With r2SCAN0, we obtain for Be (P6$_3$/mmc, #194) a cell volume per atom of 7.9 Å^3/atom. In experiments on it, the volume is 8.11 Å³/atom (diffraction).
With PBEsol, we obtain for PbB4O7 (Pmn21) a cell volume per atom of 8.6 Å^3/atom. As measured, it has a volume of 8.58 Å³/atom (293 K, diffraction).
Calculations on Heusler Mn$_2$VAl (Fm$\bar{3}$m, #225) with BEEF-vdW yield a cell volume per atom of 12.4 Å^3/atom.
Calculations on Bi6Cu3S10I (Pnma) with PBE yield a cell volume per atom of 24.7 Å^3/atom. As measured, Bi6Cu3S10I (Pnma) has a volume of 23.98 Å³/atom (296 K, diffraction).
With LDA, we obtain for orthorhombic CaGeO$_3$ perovskite a cell volume per atom of 10.1 Å^3/atom. In the lab, CaGeO3 (Pnma) shows a volume of 10.32 Å³/atom (diffraction).
Calculations on K$_2$Zn(CN)$_4$ (Fd$\bar{3}$m, #227) with PBE yield a cell volume per atom of 23.2 Å^3/atom. Experiment gives it a volume of 22.41 Å³/atom (diffraction).
With revPBE+D3, we obtain for alpha-TiPt a cell volume per atom of 14.8 Å^3/atom. Experiment gives TiPt (Pm-3m) a volume of 16.26 Å³/atom (diffraction).
With B3LYP, we obtain for CuF (F-43m) a cell volume per atom of 14.8 Å^3/atom.
With PET-OMat (a learned potential that was trained on PBE), at its own relaxed structure and not DFT's, we obtain for ZrPd (Cmcm, #63) a cell volume per atom of 19.1 Å^3/atom.
Calculations on L21 Pd$_2$ZrAl with HSE06 yield a cell volume per atom of 16.6 Å^3/atom.
Calculations on TlBiS$_2$ (R$\bar{3}$m, #166) with revTPSS yield a cell volume per atom of 27.1 Å^3/atom. As measured, it has a volume of 26.59 Å³/atom (295 K, diffraction).
With r2SCANh, we obtain for L12 ScRh$_3$ a cell volume per atom of 14.6 Å^3/atom. In experiments on it, the volume is 14.81 Å³/atom (diffraction).
Calculations on orthorhombic CaCl2 (Pnnm) with RPBE yield a cell volume per atom of 30.9 Å^3/atom. Measurements on CaCl2 (Pnnm) find a volume of 28.09 Å³/atom (diffraction).
Calculations on galena (PbS) with r2SCAN yield a cell volume per atom of 26.7 Å^3/atom. Experiment gives it a volume of 26.06 Å³/atom (250 K, diffraction).
With MS2, we obtain for perovskite BaZrS$_3$ a cell volume per atom of 25.0 Å^3/atom.
With PBE, we obtain for rhombohedral Bi$_2$Te$_3$ (R$\bar{3}$m, #166) a cell volume per atom of 37.7 Å^3/atom. In the lab, it shows a volume of 33.87 Å³/atom (diffraction).
With PBEsol, we obtain for Tl$_3$CuNb$_2$Se$_{12}$ (P2$_1$/c, #14) a cell volume per atom of 25.8 Å^3/atom. Experimentally, Tl3CuNb2Se12 (P21/c) has a volume of 26.09 Å³/atom (175 K, diffraction).
With BLYP, we obtain for C15 GdFe$_2$ a cell volume per atom of 16.9 Å^3/atom.
Calculations on cubic Laves phase CePt$_2$ with LDA yield a cell volume per atom of 18.3 Å^3/atom.
Calculations on KDP-type NH$_6$AsO$_4$ with optB86b-vdW yield a cell volume per atom of 9.4 Å^3/atom. Measurements on it find a volume of 9.53 Å³/atom (diffraction).
Calculations on Ca$_5$(BO$_3$)$_3$F (Cm, #8) with PBE yield a cell volume per atom of 12.9 Å^3/atom. As measured, it has a volume of 12.59 Å³/atom (diffraction).
Calculations on Ba$_3$P$_3$O$_{10}$Cl (Pca2$_1$, #29) with LAK yield a cell volume per atom of 16.9 Å^3/atom. In experiments on it, the volume is 16.64 Å³/atom (293 K, diffraction).
With rVV10, we obtain for C15 CaAl2 (Fd-3m) a cell volume per atom of 21.1 Å^3/atom. In experiments on it, the volume is 21.49 Å³/atom (diffraction).
Calculations on PbVO$_2$(SeO$_3$)F (Pbca, #61) with r2SCAN+D3 yield a cell volume per atom of 14.2 Å^3/atom. In the lab, it shows a volume of 14.46 Å³/atom (293 K, diffraction).